First-principles data

1. SrAuAs [P63/mmc]: r2SCAN mean atomic volume 24.8 Å³/atom
2. La2YbSe4 [I-42d, #122]: r2SCAN+rVV10 mean atomic volume 25.8 Å³/atom
3. RbI3 [Pnma, #62]: r2SCAN+rVV10 mean atomic volume 42.8 Å³/atom
4. Ba2InSi [Amm2]: r2SCAN mean atomic volume 36.8 Å³/atom
5. DyNi(SO4)(OH)3 [Pnma, #62]: r2SCAN+U mean atomic volume 10.0 Å³/atom [observed: volume = 9.89 Å³/atom (293 K, diffraction)]
6. La4NiIr3 [Pmm2, #25]: r2SCAN mean atomic volume 23.8 Å³/atom
7. Pd2Pt6B [Fm-3m, #225]: r2SCAN mean atomic volume 14.6 Å³/atom
8. Zr3NiPdPtAl3 [P-6, #174]: r2SCAN mean atomic volume 17.1 Å³/atom
9. C2H7NO3S [P2_1/c, #14]: r2SCAN+rVV10 mean atomic volume 8.1 Å³/atom [observed: volume = 8.58 Å³/atom (150 K, diffraction)]
10. Mg3Pt2Ga [Ibam, #72]: r2SCAN mean atomic volume 17.9 Å³/atom
11. Li3Ce2HfS6 [C2/m, #12]: r2SCAN mean atomic volume 20.9 Å³/atom
12. Sc2RhAg [P4/mmm, #123]: r2SCAN mean atomic volume 18.2 Å³/atom
13. Ba2MgIn2Sb4 [C2/m, #12]: r2SCAN+rVV10 mean atomic volume 31.6 Å³/atom
14. C22H30MgN4O12 [P-1, #2]: r2SCAN+rVV10 mean atomic volume 8.9 Å³/atom
15. FeNiPd14 [Amm2]: r2SCAN mean atomic volume 14.6 Å³/atom
16. Y2AgGa [Fm-3m, #225]: r2SCAN mean atomic volume 23.4 Å³/atom
17. SrPtN [P4/mmm, #123]: r2SCAN mean atomic volume 19.0 Å³/atom
18. PtCuAu2 [P4mm, #99]: r2SCAN mean atomic volume 15.4 Å³/atom
19. K3NpZr2S6 [C2/m]: r2SCAN mean atomic volume 24.1 Å³/atom
20. Cu2Au2Zn3 [R-3m, #166]: r2SCAN mean atomic volume 14.3 Å³/atom
21. LaNiCN [P4/nmm, #129]: r2SCAN mean atomic volume 12.5 Å³/atom
22. Ba3Mg4Ge4 [Immm, #71]: r2SCAN mean atomic volume 26.5 Å³/atom
23. ordered Mg2IrGe0.5Si0.5 [P-6m2, #187]: r2SCAN mean atomic volume 16.9 Å³/atom
24. Li2PtI6 [R-3, #148]: r2SCAN+rVV10 mean atomic volume 31.7 Å³/atom
25. K4AtO6 [R-3c, #167]: r2SCAN mean atomic volume 18.5 Å³/atom
26. BiCrO3 [R3m]: r2SCAN+U mean atomic volume 12.3 Å³/atom [observed: BiCrO3 (C2/c): volume = 11.77 Å³/atom (50 K, diffraction)]
27. Y3Ir2Si [Pnma]: r2SCAN mean atomic volume 22.4 Å³/atom
28. MgNiAl4 [Pmma, #51]: r2SCAN mean atomic volume 16.1 Å³/atom
29. Ta2NiPt9 [P4/mmm, #123]: r2SCAN mean atomic volume 15.2 Å³/atom
30. Hf6Zn7 [R-3m, #166]: r2SCAN mean atomic volume 17.3 Å³/atom
31. WTeSe [P-6m2, #187]: r2SCAN+rVV10 mean atomic volume 23.0 Å³/atom
32. SrZn2SnGe [I4mm, #107]: r2SCAN mean atomic volume 22.5 Å³/atom